formula; symmetry; case; method; remark; result; measured
Ti₃C₂; R3̄c; fixed Mo₃C₂ cell; HSE; -; calculated E_g 0.0 eV; -
BeTe; F-43m; -0.5% uniaxial strain along [001]; GGA-PBEsol; without LO-TO splitting; highest optical phonon frequency at Γ 473 cm^-1; BeTe (F-43m): highest zone-centre phonon = 461 cm⁻¹ (film, Raman scattering)
titanium carbide (TiC); I4/mmm; -; r²SCAN; -; "D_calc 4.906 g/cm³; mean NN distance 2.164 angstrom; lattice constant a 3.060 angstrom; cell parameter along the c axis 4.329 angstrom; average distance from the C site to its 9 nearest neighbors 2.463 angstrom"; TiC (fcc, Fm-3m): density = 4.93 g/cm³
AgInSn; P2/m; -; GGA-PBEsol; -; incompressibility 63 GPa; -
indium antimonide-IV; Cmcm; uniaxial strain ∥ [001]: +2.4%, transverse dimensions constant; MACE-MPA-0 (machine-learned potential); "doubtful: it relaxed to a cell whose proportions differ from the given one's by over 8%; without LO-TO splitting"; highest optical phonon frequency at Γ 131 cm^-1; unstrained InSb (zincblende, F-43m): highest zone-centre phonon = 179.6 cm⁻¹ (300 K, polarized micro-Raman)
Ti₄Ga₂CN; P3̄m1; -; r²SCAN; -; "lattice constant a 3.039 angstrom; cell parameter along the c axis 13.26 angstrom; D_calc 5.590 g/cm³; mean NN distance 2.265 angstrom"; -
FeB-type TiSi; Pnma; -0.8% biaxial strain in the (100) plane; PET-MAD-S 1.6 (machine-learned potential); -; cell volume per atom 15 Å3/atom; -
Ta₄CN; P3̄m1; -; HSE; -; calculated E_g 0.0 eV; -
scandium aluminate (ScAlO₃); Pmn2₁; -; HLE17; doubtful; conduction-band effective mass 3.23 m_0; -
Rb2CuF5; P4/mmm; -; SevenNet-l3i5 (machine-learned potential); not the ground state; cell volume per atom 19 Å3/atom; -
Sr₂HfZrO₆; Cm; -; GGA-PBEsol; -; heat of formation -3.3 eV/atom; -
wurtzite silicon carbide; -; -; GGA-PBEsol; without LO-TO splitting; highest optical phonon frequency at Γ 826 cm^-1; SiC (3C (zinc blende), F-43m): highest zone-centre phonon = 797.5 cm⁻¹ (292 K, FTIR reflectance)
Be₄CdTe₅; I4̄m2; -; GGA-PBEsol; without LO-TO splitting; highest optical phonon frequency at Γ 516 cm^-1; -
Ni3Si; Pm-3m; -; PBEsol+SOC; -; "electronic density of states near the Fermi level (within about 0.2 eV) 0.562 states/eV per atom; ⟨v_F⟩ 1.472 10⁵ m/s"; -
RuIrCuAl₃; P2/m; -; GGA-PBEsol; -; cell volume per atom 16 Å3/atom; -
Hg2Be3S3Te2; R3m; -; MACE-MPA-0 (machine-learned potential); -; frequency of the lowest Γ-point optical mode (negative values denote imaginary frequencies) 19.12 cm^-1; -
cubic titanium trialuminide; -; biaxially strained by +0.5% in the (001) plane; HSE03; -; calculated E_g 0.0 eV; unstrained TiAl3 (phase not stated): band gap = 0 eV (metallic, no gap)
NaCd₂GaS₄; I4̄2m; -; r²SCAN+D3(BJ); -; total (electronic + ionic) dielectric constant 8; -
Hg2Mg3ZnS6; Cm; -; GGA-PBEsol; -; "S-wave velocity of the polycrystalline material 2.010 km s⁻¹; elastic-constant Debye temperature T_D 237.6 K; hole conductivity effective mass (directional harmonic mean) 0.363 m_0"; -
CdBe₃S₂Te₂; Pm; -; r²SCAN; -; cell volume per atom 21 Å3/atom; -
Al₄N₂PAs; Pmm2; -; r²SCAN; -; heat of formation -0.8 eV/atom; -
BaZn₄GeSi₂; P4/mmm; -; SG4; -; calculated E_g 0.0 eV; -
rhombohedral BiAlO₃; -; biaxially strained by +1.6% in the (112̄0) plane; DD-RSH-CAM; -; calculated E_g 5.1 eV; -
MnFePt₄Ni₄; P2/m; -; DFT-LDA; "not the ground state; doubtful: it includes the strain energy of another functional's geometry"; excess enthalpy over a mechanical mixture of R3̄m FePt₂Ni₂ and R3̄m MnPt₂Ni₂ 4.594 meV/atom; -